Simulation summary

[GW (G₀W₀@HSE06)] RuTe2 (ruthenium telluride) [#205]: calculated band gap = 0.7 eV [measured: band gap 0.39 eV (single crystal, optical absorption)]
[G₀W₀@r²SCAN, plus r²SCAN's shift by spin-orbit coupling] CsAg5Te3 (cesium silver telluride) [#136], after r2SCAN+rVV10 structural relaxation: calculated band gap = 0.5 eV
[an optimally tuned hybrid with spin-orbit coupling] β-AgI [#186], after r2SCAN+rVV10 structural relaxation: calculated band gap = 3.1 eV [measured: band gap 2.8 eV]
[HSE] BaGaCr2O8 (barium gallium chromium oxide) [#147]: calculated band gap = 0.6 eV
[G₀W₀@r²SCAN] gurimite (Ba3O8V2), at the r2SCAN geometry: calculated band gap = 5.9 eV [measured: band gap 3.8 eV (powder, diffuse reflectance)]
[G₀W₀@HSE06] wurtzite-stannite CdCu2GeS4, at the r2SCAN geometry: calculated band gap = 2.0 eV [measured: band gap 2.05 eV (orthorhombic wurtzite-like, quoted from earlier experiment)]
[G₀W₀@PBE] CuSCN [Pbca], on the r2SCAN structure: calculated band gap = 4.0 eV [measured: CuSCN (phase not stated): band gap 3.4 eV]
[G₀W₀@PBE] half-Heusler LiNZn, at the r2SCAN geometry: calculated band gap = 1.9 eV [measured: band gap 1.98 eV (photoacoustic spectroscopy)]
[G₀W₀@r²SCAN] O21Se6Sr4V2 [#43], at the r2SCAN geometry: calculated band gap = 5.1 eV [measured: band gap 2.66 eV (powder, UV-vis diffuse reflectance)]
[GW (G₀W₀@HSE06)] AgHg2InS4 (silver mercury indium sulfide) [#8]: calculated band gap = 1.1 eV
[GW (G₀W₀@r²SCAN)] La2O5Si [#15]: calculated band gap = 6.9 eV [measured: La2O5Si (P21/c): optical gap 4.94 eV (undoped, indirect-allowed Tauc plot, diffuse reflectance)]
[HSE] Ra2MgRuO6 (radium magnesium ruthenium oxide) [#225]: calculated band gap = 0.9 eV
[HSE] RbCaFe2Cl8 (rubidium calcium iron chloride) [#12]: calculated band gap = 0.3 eV
[GW (G₀W₀@r²SCAN)] Ru2Ge3 (ruthenium germanide) [#60]: calculated band gap = 0.7 eV [measured: band gap 0.52 eV (low-temperature, thermal gap)]
[HSE] Fr2CoCrS4 (francium cobalt chromium sulfide) [#70]: calculated band gap = 1.2 eV
[r²SCAN] Sr-Ni-Zn compound Sr5Ni4Zn [#12]: calculated band gap = 0.0 eV
[HSE] Rb2NiBr2Cl2 [Cmmm]: calculated band gap = 2.9 eV
[HSE] CeCoH5 [Cmcm]: calculated band gap = 1.4 eV
[HSE] Tl2VCl6 [I4/mmm]: calculated band gap = 1.8 eV
[GW (G₀W₀@r²SCAN)] Rb2PaF7 [C2/c]: calculated band gap = 8.3 eV
[r²SCAN+rVV10] Sr4PaN4 (strontium protactinium nitride) [#12]: calculated band gap = 1.1 eV
[GW (G₀W₀@r²SCAN)] Ag3SbS4 [Pmn21]: calculated band gap = 1.3 eV
[HSE] Ba3Cr2NbO9 (barium chromium niobium oxide) [#164]: calculated band gap = 1.0 eV
[HSE] Cs2U2TiS6 (cesium uranium titanium sulfide) [#12]: calculated band gap = 0.4 eV
[HSE] Br2CoF2Tl2 [#12]: calculated band gap = 3.9 eV
[HSE] BaGaO6Te [#163]: calculated band gap = 0.4 eV
[GW (G₀W₀@r²SCAN)] Zr-Pd-In-Bi compound Zr2Pd2InBi [#122]: calculated band gap = 0.5 eV
[GW (G₀W₀@HSE06)] GeAs2Te4 [R-3m]: calculated band gap = 0.4 eV
[G₀W₀@r²SCAN, plus r²SCAN's shift by spin-orbit coupling] K2CuNbS4 [Fddd], on the r2SCAN+rVV10 structure: calculated band gap = 3.5 eV
[HSE] BaPr2FeS5 [I4/mcm] (remark: 4f levels left out): calculated band gap = 1.6 eV
[G₀W₀@r²SCAN, plus r²SCAN's shift by spin-orbit coupling] bytízite (Cu3SbSe3), at the r2SCAN geometry: calculated band gap = 1.3 eV [measured: optical gap 0.95 eV (roughly, from a Tauc plot for an indirect gap, at room temperature, by optical absorption, on a powder)]
[GW (G₀W₀@r²SCAN)] HgCd2O3 [R-3m]: calculated band gap = 1.4 eV